DFT results

WCs2O4 [Fd-3m, no. 227] was studied in r2SCAN+rVV10, where its volume per atom equals 22.1 Å³ per atom.
AlNaTe2 [I4/mcm, no. 140] was studied in hybrid DFT (HSE06), where its volume per atom equals 29.1 Å³ per atom.
Lu2TlFrSe4 [R-3m, no. 166] was studied in HSEsol, where its volume per atom equals 29.1 Å³ per atom.
Experiment gives CuFeO2 (R-3m) a volume of 11.41 Å³/atom (diffraction). CuFeO2 [P41] was studied in DFT (r2SCAN), where its volume per atom equals 13.9 Å³ per atom.
OsLa4I5 [C2/m, no. 12] was studied in DFT (r2SCAN), where its volume per atom equals 40.0 Å³ per atom.
Ru7Mg4As6 [Im-3m, no. 229] was studied in DFT (PBE), where its volume per atom equals 15.7 Å³ per atom.
Within DFT (r2SCAN), PbF3 [R-3m, no. 166] (non-spin-polarized) is found to have a volume per atom of 14.7 Å³ per atom.
Within DFT (r2SCAN), TlPo2O6 [Immm, no. 71] is found to have a volume per atom of 13.1 Å³ per atom.
Ta2FeS6 [P-3, no. 147] was studied in DFT (r2SCAN), where its volume per atom equals 16.4 Å³ per atom.
Experiment gives Bi2HoO4Cl (P4/mmm) a volume of 16.46 Å³/atom (diffraction). Within r2SCAN+rVV10, Bi2HoO4Cl [P4/mmm, no. 123] is found to have a volume per atom of 16.4 Å³ per atom.
Al7Pd2Ce [Cmmm, no. 65] was studied in DFT (r2SCAN), where its volume per atom equals 17.7 Å³ per atom.
In the lab, CoO2H (P63/mmc) shows a volume of 7.77 Å³/atom (diffraction). CoO2H [R3m, no. 160] was studied in r2SCAN+U+rVV10, where its volume per atom equals 7.6 Å³ per atom.
TiOsP [Ima2] was studied in DFT (PBE), where its volume per atom equals 14.0 Å³ per atom.
Pd4Au3Hg [Im-3m] was studied in DFT (r2SCAN), where its volume per atom equals 16.6 Å³ per atom.
ZnFe3 [Pm-3m, no. 221] was studied in DFT (r2SCAN), where its volume per atom equals 12.1 Å³ per atom.
Within DFT (r2SCAN), Ga2In2TlNa5 [I-4, no. 82] is found to have a volume per atom of 23.8 Å³ per atom.
Within DFT (PBE), ScMnO3 [P2_1/c, no. 14] is found to have a volume per atom of 10.8 Å³ per atom.
Within DFT (r2SCAN), Ir2FeHf [Fm-3m, no. 225] is found to have a volume per atom of 15.5 Å³ per atom.
Within DFT (PBEsol), Rh2RuCaB2 [Cmmm, no. 65] is found to have a volume per atom of 12.8 Å³ per atom.
Experiment gives Sn2Co (I4/mcm) a volume of 18.42 Å³/atom (diffraction). Within DFT (r2SCAN), Sn2Co [I4/mcm, no. 140] is found to have a volume per atom of 18.1 Å³ per atom.
Measurements on Re2Co21B6 (Fm-3m) find a volume of 10.02 Å³/atom (diffraction). Within DFT (r2SCAN), Re2Co21B6 [Fm-3m] is found to have a volume per atom of 9.6 Å³ per atom.
CoFe2B [Pnma, no. 62] was studied in DFT (PBE), where its volume per atom equals 9.7 Å³ per atom.
When Rh2TbGe2 (I4/mmm) is measured, the volume is 17.43 Å³/atom (diffraction). Within DFT (r2SCAN), Rh2TbGe2 [I4/mmm, no. 139] is found to have a volume per atom of 17.4 Å³ per atom.
Within r2SCAN+U, CaTiGeO5 [C2/c] is found to have a volume per atom of 12.1 Å³ per atom.